Q: What does DFT (PBE) give for bismuth sesquioxide [Fd-3m]?
A: The cell volume per atom is 19.0 Å3/atom.
When Bi2O3 (P-421c) is measured, the volume is 16.88 Å³/atom (diffraction).

Q: What does r2SCAN+rVV10 give for Hg2GeS4 [I-4]?
A: The cell volume per atom is 23.3 Å3/atom.

Q: What does r2SCAN meta-GGA give for LuCuS2 [P3m1]?
A: The cell volume per atom is 19.4 Å3/atom.
Measurements on LuCuS2 (Pnma) find a volume of 20.06 Å³/atom (diffraction).

Q: What does DFT (PBE) give for Al3VO6 [R32]?
A: The cell volume per atom is 9.1 Å3/atom.

Task: estimate the r2SCAN+U result for Rb13Fe4O17 [P1].
Answer: cell volume per atom 20.5 Å3/atom

Task: estimate the DFT (PBE) result for In2WO4 [Fd-3m].
Answer: cell volume per atom 19.4 Å3/atom

Q: What does DFT (PBE) give for TlAlO2 [Fd-3m]?
A: The cell volume per atom is 16.5 Å3/atom.
In the lab, TlAlO2 (R-3m) shows a volume of 14.90 Å³/atom (diffraction).

Q: What does r2SCAN meta-GGA give for CrFeSi2 [P21]?
A: The cell volume per atom is 11.6 Å3/atom.

Q: What does DFT (PBE) give for FeRu3Ir4 [Cmmm]?
A: The cell volume per atom is 13.9 Å3/atom.

Task: estimate the DFT (PBE) result for Pb2Mn3O8 [C2/m].
Answer: cell volume per atom 13.4 Å3/atom

Task: estimate the rev-vdW-DF2 result for dysprosium triiodide [P63/mcm].
Answer: cell volume per atom 43.1 Å3/atom

Q: What does r2SCAN+D4 give for niobium(III) bromide [Pmmn]?
A: The cell volume per atom is 29.8 Å3/atom.

Task: estimate the r2SCAN meta-GGA result for Th3NiIr2Ga3 [P-62m].
Answer: cell volume per atom 20.2 Å3/atom

Q: What does r2SCAN+rVV10 give for La2BiTeI [R3m]?
A: The cell volume per atom is 40.2 Å3/atom.

Q: What does r2SCAN+rVV10 give for PbZrF6 [Pmma]?
A: The cell volume per atom is 12.6 Å3/atom.

Task: estimate the DFT (PBEsol) result for CsHfTaO5 [C2/m].
Answer: cell volume per atom 16.4 Å3/atom